{"compound": "La3Rh9B2Ge", "space_group": "P-3m1", "system": "neutral boron vacancy, 30-atom supercell", "method": "HSE06", "electronic density of states near the Fermi level (within about 0.4 eV) [states/eV per atom]": 0.562}
{"compound": "HfTi2C (100)", "space_group": "Cmmm", "system": "film 6.9 angstroms in thickness", "method": "r2SCAN+SOC", "electronic density of states near the Fermi level (within about 0.2 eV) [states/eV per atom]": 1.020}
{"compound": "B19 TiPd", "space_group": "Pmma", "system": "(100) surface, 11.3 Å film", "method": "PBEsol", "electronic density of states near the Fermi level (within about 0.2 eV) [states/eV per atom]": 1.388}
{"compound": "Zn3Se2S", "space_group": "I-4m2", "method": "r2SCAN", "single-crystal elastic constant C44 [GPa]": 44.69, "Poisson's ratio νH in the Hill approximation": 0.300, "polycrystalline longitudinal sound velocity [km/s]": 4.783, "polycrystalline transverse sound velocity [km/s]": 2.554, "elastic-constant Debye temperature TD [K]": 305.7}
{"compound": "NbIrIn (10-10)", "space_group": "P-62m", "system": "film 13.3 angstroms in thickness", "method": "PBEsol", "vacuum work function [eV]": 4.51}
{"compound": "MnAl12", "space_group": "Im-3", "system": "thallium atom occupying an aluminum lattice site, dopant: Tl, 4.17%", "method": "MS-PBEl", "electronic density of states near the Fermi level (within about 0.4 eV) [states/eV per atom]": 0.302}
{"compound": "D03 Fe3Ga", "space_group": "Fm-3m", "system": "silicon atom occupying an iron lattice site (next to 8 Fe), dopant: Si, 8.33%", "method": "PBEsol", "lattice constant a [Å]": 5.646, "doped-site bond distance d_avg, averaged over the 8 nearest neighbours [Å]": 2.398, "relative variation of the volume per atom [%]": -1.069}
{"compound": "In3Au6Bi2Sb", "space_group": "Cm", "method": "r2SCAN", "formation energy [eV/atom]": -0.10}
{"compound": "alpha-Nb3Br8", "system": "atomically thin sheet, thickness of 2 layers", "method": "rVV10", "cleaving energy [J/m2]": 0.36}
{"compound": "RuSeTe (001)", "space_group": "P213", "system": "film 9.2 angstroms in thickness", "method": "LAK", "EA [eV]": 4.19}
{"compound": "AgHS (110)", "space_group": "Ama2", "system": "film 6.5 angstroms in thickness", "method": "r2SCAN", "theoretical lowest direct band-gap energy E_dir [eV]": 2.768}
{"compound": "Mn5Ga6 (001)", "space_group": "Immm", "system": "film 11.8 angstroms in thickness", "method": "r2SCAN", "theoretical bandgap [eV]": 0.00}
{"compound": "CdSiP2", "space_group": "I-42d", "system": "antimony atom occupying a silicon lattice site, 1 out of 8", "method": "r2SCAN+D3(BJ)", "theoretical max. energy gap near EF [eV]": 1.267, "theoretical E_gap (HOMO-LUMO) [eV]": 0.000, "observed": "undoped CdSiP2 (I-42d): band gap = 2.2 eV"}
{"compound": "SrNi11AuB6", "space_group": "Cm", "method": "HSE06", "electronic density of states near the Fermi level (within about 0.4 eV) [states/eV per atom]": 0.331}
{"compound": "CrMnIrSi (110)", "space_group": "F-43m", "system": "film 8.2 angstroms in thickness", "method": "HSE06", "remark": "doubtful", "total magnetic moment per atom [Bohr magnetons per atom]": 0.25}
{"compound": "PdNiTe", "space_group": "Pnma", "system": "(010) surface, 5.6 Å film", "method": "LDA", "vacuum work function [eV]": 4.70}